Computed values

[r²SCAN+rVV10] cubic potassium hexachloropalladate(IV) (111)/hexagonal molybdenum ditelluride (0001) interface: work per unit area to separate the interface into two free surfaces = 0.290 J m-2, shortest nearest-neighbour distance across the interface = 3.71 angstrom, interfacial dipole shift = 0.978 eV
[r²SCAN+rVV10 with HSE06 band edges] rhombohedral chromium(III) chloride (0001) on top of hexagonal tungsten diselenide (0001): valence band offset of CrCl₃ with respect to WSe₂ = -3.15 eV, conduction band offset of CrCl₃ with respect to WSe₂ = -0.651 eV
[r²SCAN+rVV10] cubic yttrium antimonide (100)/orthorhombic GeAsSe(001) interface: shortest nearest-neighbour distance across the interface = 3.06 angstrom, interfacial dipole shift = -0.0696 eV
[HSE06+SOC] Al₀.₄₃₇₅In₀.₅₆₂₅P/Ga₀.₆₂₅Al₀.₃₇₅As heterojunction, (001) orientation, at the in-plane lattice constant of In₀.₄₃₇₅Ga₀.₅₆₂₅P: conduction band offset of Ga0.625Al0.375As with respect to Al0.4375In0.5625P = 0.111 eV, valence band offset of Al0.4375In0.5625P with respect to Ga0.625Al0.375As = -0.486 eV, calculated bandgap of Al0.4375In0.5625P = 2.20 eV, calculated bandgap of Ga0.625Al0.375As = 1.83 eV
[r²SCAN+rVV10] cubic zinc sulfide (100)/orthorhombic SrCaSn(001) interface, lattice match 2: work per unit area to separate the interface into two free surfaces = 1.36 J m-2, shortest nearest-neighbour distance across the interface = 2.52 angstrom, interfacial dipole shift = 1.59 eV
[r2SCAN] Cd4OS3 in Pmn21: cell volume per atom = 22.7 Å^3/atom
[r²SCAN+rVV10 with HSE06 band edges] orthorhombic copper monotelluride (001)/chalcopyrite CaGeN₂(100) contact, lattice match 2 (remark: this method failed a lab check: a barrier's change between two metals on one substrate): Schottky barrier to the conduction band = 2.12 eV, Schottky barrier to the valence band = 1.89 eV
[r²SCAN+rVV10] P63/mmc Ti2InN(0001) on Fm-3m TaN(100), fit 2: work per unit area to separate the interface into two free surfaces = 3.81 J m-2, shortest nearest-neighbour distance across the interface = 2.07 angstrom, contact potential difference Φ(Ti₂InN) − Φ(TaN) = 1.79 eV
[r²SCAN+rVV10] orthorhombic phosphorus pentoxide (100)/hexagonal cadmium selenide (112̄0) interface: work per unit area to separate the interface into two free surfaces = 0.115 J m-2, shortest nearest-neighbour distance across the interface = 2.70 angstrom, interfacial dipole shift = -0.226 eV
[r²SCAN+rVV10] orthorhombic perovskite barium titanate (010)/hexagonal silicon nitride (101̄0) interface: work per unit area to separate the interface into two free surfaces = 1.67 J m-2, shortest nearest-neighbour distance across the interface = 1.63 angstrom, interfacial dipole shift = -1.20 eV
[r²SCAN+rVV10] orthorhombic rubidium trisulfide (010)/cubic silicon(100) interface, lattice match 3: work per unit area to separate the interface into two free surfaces = 1.55 J m-2, shortest nearest-neighbour distance across the interface = 2.07 angstrom, interfacial dipole shift = -0.451 eV
[r²SCAN+rVV10 with HSE06 band edges] hafnium disulfide monolayer/aluminum(100) interface (remark: this method failed a lab check: a barrier's change between two contacts, against spectra): Schottky barrier to the conduction band = 0.309 eV, Schottky barrier to the valence band = 1.74 eV
[r²SCAN+rVV10] tetragonal thallium monoselenide (110)/cubic indium phosphide (110) interface: work per unit area to separate the interface into two free surfaces = 0.590 J m-2, shortest nearest-neighbour distance across the interface = 2.76 angstrom, interfacial dipole shift = -0.930 eV
[evGW0] orthorhombic MgZn₂S₃ in #36: calculated energy band gap = 4.60 eV
[r²SCAN+rVV10] cubic gallium arsenide (110)/tetragonal Sr₂ZnN₂(001) interface: work per unit area to separate the interface into two free surfaces = 0.524 J m-2, shortest nearest-neighbour distance across the interface = 3.14 angstrom, interfacial dipole shift = 2.21 eV
[r²SCAN+rVV10 with HSE06 band edges] orthorhombic yttrium orthoaluminate (100) on top of pyrochlore-type lanthanum zirconate (110), lattice match 2: valence band offset of YAlO₃ with respect to La₂Zr₂O₇ = -0.916 eV, conduction band offset of YAlO₃ with respect to La₂Zr₂O₇ = 0.893 eV
[r²SCAN with HSE06 band edges] tantalum–cadmium telluride (110) interface (remark: this method failed a lab check: a barrier's change between two contacts on one III–V crystal; this method failed a lab check: a barrier's change between two nitrides or other such compounds on Si or Ge): Schottky barrier to the conduction band = -0.159 eV, Schottky barrier to the valence band = 1.40 eV
[r²SCAN+rVV10] monoclinic hafnium tritelluride (001)/orthorhombic AuSn₄(001) interface: work per unit area to separate the interface into two free surfaces = 0.517 J m-2, shortest nearest-neighbour distance across the interface = 3.02 angstrom, contact potential difference Φ(HfTe₃) − Φ(AuSn₄) = 0.656 eV
[r²SCAN+rVV10] MoSeS on WSe2: interlayer binding energy = 17.6 meV Å⁻², d_int = 3.47 angstrom, dipole-induced potential step at the interface = 0.0895 eV
[r²SCAN+rVV10] cubic cobalt aluminate (100)/chalcopyrite magnesium germanium arsenide (001) interface: work per unit area to separate the interface into two free surfaces = 2.34 J m-2, shortest nearest-neighbour distance across the interface = 1.85 angstrom, interfacial dipole shift = -0.171 eV
[r²SCAN+rVV10] orthorhombic chromium monoboride (010)/orthorhombic Te₂SO₇(010) interface, lattice match 2 (remark: this method failed a lab check: work of separation): work per unit area to separate the interface into two free surfaces = 1.62 J m-2
[r²SCAN+rVV10] Cmc21 WP2(021) on Pbca PdS2(001): shortest nearest-neighbour distance across the interface = 2.78 angstrom, interfacial dipole shift = 0.585 eV
[r²SCAN+rVV10 with HSE06 band edges] I41/amd TiO2(101) on Cmcm Ta3N5(001): valence band offset of TiO₂ with respect to Ta₃N₅ = -1.58 eV, conduction band offset of TiO₂ with respect to Ta₃N₅ = -0.222 eV
[r2SCAN] tetragonal ZrCuSiAs in #129: cell volume per atom = 16.2 Å^3/atom
[r²SCAN+rVV10] L12-ordered CuAu₃(111)/foordite tin niobate (100) interface: shortest nearest-neighbour distance across the interface = 2.72 angstrom, interfacial dipole shift = 1.11 eV
[r²SCAN+rVV10 with HSE06 band edges] rhombohedral alumina(112̄3) on top of orthorhombic cadmium diphosphide (100): valence band offset of Al₂O₃ with respect to CdP₂ = -3.03 eV, conduction band offset of Al₂O₃ with respect to CdP₂ = 3.04 eV
[r²SCAN+rVV10] tantalum nitride (101̄0) (P6̄m2)/Pu2C3-type yttrium sesquicarbide (100) interface: work per unit area to separate the interface into two free surfaces = 1.84 J m-2, shortest nearest-neighbour distance across the interface = 2.24 angstrom, contact potential difference Φ(TaN) − Φ(Y₂C₃) = 2.52 eV
[r²SCAN+rVV10] B1 LuTe: cell volume per atom = 26.9 Å^3/atom; vs measured: volume = 26.48 Å³/atom (diffraction)
[r²SCAN+rVV10] cubic titanium nitride (100)/trigonal platinum disulfide (0001) interface: shortest nearest-neighbour distance across the interface = 2.58 angstrom, interfacial dipole shift = -2.34 eV
[r²SCAN+rVV10] cubic boron arsenide (110)/orthorhombic calcium stannate (001) interface: work per unit area to separate the interface into two free surfaces = 2.53 J m-2, shortest nearest-neighbour distance across the interface = 1.41 angstrom, interfacial dipole shift = 1.82 eV
[r²SCAN+rVV10] Fm-3m LaTe(100) on Fm-3m Cu(100), fit 3: work per unit area to separate the interface into two free surfaces = 1.60 J m-2, shortest nearest-neighbour distance across the interface = 2.72 angstrom, contact potential difference Φ(LaTe) − Φ(Cu) = -1.71 eV
[r²SCAN+rVV10 with HSE06 band edges] cubic zinc gallate (111) on top of rhombohedral copper indium oxide (011̄2): valence band offset of ZnGa₂O₄ with respect to CuInO₂ = -2.20 eV, conduction band offset of ZnGa₂O₄ with respect to CuInO₂ = 0.533 eV